Simulation summary

- inverse spinel NiFe2O4 [Imma, No. 74]: RPBE (remark: in the model cell's axes, which needn't be the real crystal's) elastic constant C11 249 GPa, elastic constant C12 102 GPa, elastic constant C13 120 GPa, elastic constant C33 223 GPa, elastic constant C44 65.7 GPa, elastic constant C66 49.1 GPa
- rock-salt VN [Fm-3m]: r2SCANh (remark: in the listed cell's axes, as a mean over any domains of the calculated I4/mmm structure) elastic constant C11 649 GPa, elastic constant C12 83.1 GPa, elastic constant C13 83.1 GPa, elastic constant C33 649 GPa, elastic constant C44 133 GPa, elastic constant C66 133 GPa [expt.: VN (Fm-3m): C12 = 135 GPa (film, line-focus acoustic microscopy), C44 = 133 GPa (film, line-focus acoustic microscopy); VN (cubic, Fm-3m): C11 = 537 GPa (epitaxial single-crystal film on MgO(001), 2.6 um thick, SAW velocity directional variation)]
- CoFe2O4 [Imma, No. 74]: DFT-r2SCAN (remark: in the model cell's axes, which needn't be the real crystal's) elastic constant C11 316 GPa, elastic constant C12 132 GPa, elastic constant C13 149 GPa, elastic constant C33 266 GPa, elastic constant C44 73.0 GPa, elastic constant C66 55.4 GPa
- FeCr2O4 [Fd-3m, No. 227]: PBE+U (remark: in the listed cell's axes, as a mean over any domains of the calculated I4_1/amd structure) elastic constant C11 236 GPa, elastic constant C12 138 GPa, elastic constant C13 138 GPa, elastic constant C33 236 GPa, elastic constant C44 85.8 GPa, elastic constant C66 85.8 GPa [expt.: C11 = 322.5 GPa (chromite, single crystal, 298 K), C12 = 143.7 GPa (chromite, single crystal, 298 K), C44 = 116.7 GPa (chromite, single crystal, 298 K)]
- α-ZrCr2: r2SCAN+D3 (remark: in the listed cell's axes, as a mean over any domains of the calculated I4_1/amd structure) elastic constant C11 152 GPa, elastic constant C12 33.6 GPa, elastic constant C13 33.6 GPa, elastic constant C33 152 GPa, elastic constant C44 60.1 GPa, elastic constant C66 60.1 GPa
- 2H-MoSe2 [P63/mmc, No. 194]: B3LYP (remark: it relaxed far from the starting structure; from a calculation that gave no moduli) elastic constant C11 112 GPa, elastic constant C12 30.0 GPa, elastic constant C13 0.2 GPa, elastic constant C33 0.7 GPa, elastic constant C44 0.0 GPa, elastic constant C66 41.1 GPa [expt.: C11 = 191 GPa (single crystal, micro-Brillouin light scattering), C12 = 49 GPa (single crystal, micro-Brillouin light scattering), C33 = 54.9 GPa (femtosecond pump-probe), C44 = 17.75 GPa (Raman spectroscopy), C66 = 71 GPa (single crystal, micro-Brillouin light scattering)]
- W5B21 [P63/m, No. 176]: revPBE (remark: in the model cell's axes, which needn't be the real crystal's) elastic constant C11 598 GPa, elastic constant C12 106 GPa, elastic constant C13 140 GPa, elastic constant C33 518 GPa, elastic constant C44 252 GPa, elastic constant C66 246 GPa
- FeGe(OH)6 [P1]: r2SCAN+D3 (remark: D3 may have made this false; in the model cell's axes, which needn't be the real crystal's) elastic constant C11 172 GPa, elastic constant C12 41.4 GPa, elastic constant C13 45.3 GPa, elastic constant C33 188 GPa, elastic constant C44 39.8 GPa, elastic constant C66 42.9 GPa
- Mn5Si3O12 [Ia-3d, No. 230]: r2SCAN+D3 (remark: D3 may have made this false; in the listed cell's axes, as a mean over any domains of the calculated I4_1/a structure) elastic constant C11 225 GPa, elastic constant C12 129 GPa, elastic constant C13 129 GPa, elastic constant C33 225 GPa, elastic constant C44 48.2 GPa, elastic constant C66 48.2 GPa
- antiferroelectric KCN: LAK (remark: in the model cell's axes, which needn't be the real crystal's) elastic constant C11 33.7 GPa, elastic constant C12 4.7 GPa, elastic constant C13 26.9 GPa, elastic constant C33 39.6 GPa, elastic constant C44 3.3 GPa, elastic constant C66 4.6 GPa
- Cs [Im-3m]: HSEsol (remark: from a calculation that gave no moduli) elastic constant C11 2.3 GPa, elastic constant C12 1.9 GPa, elastic constant C13 1.9 GPa, elastic constant C33 2.3 GPa, elastic constant C44 1.5 GPa, elastic constant C66 1.5 GPa [expt.: C11 = 2.47 GPa (bcc, single crystal, 78 K), C12 = 2.06 GPa (cubic, single crystal, 78 K), C44 = 1.5 GPa (bcc, 298 K)]
- Re3B [Cmcm, No. 63]: r2SCAN+rVV10 (remark: from a calculation that gave no moduli) elastic constant C11 632 GPa, elastic constant C12 285 GPa, elastic constant C13 283 GPa, elastic constant C33 612 GPa, elastic constant C44 -17.2 GPa, elastic constant C66 247 GPa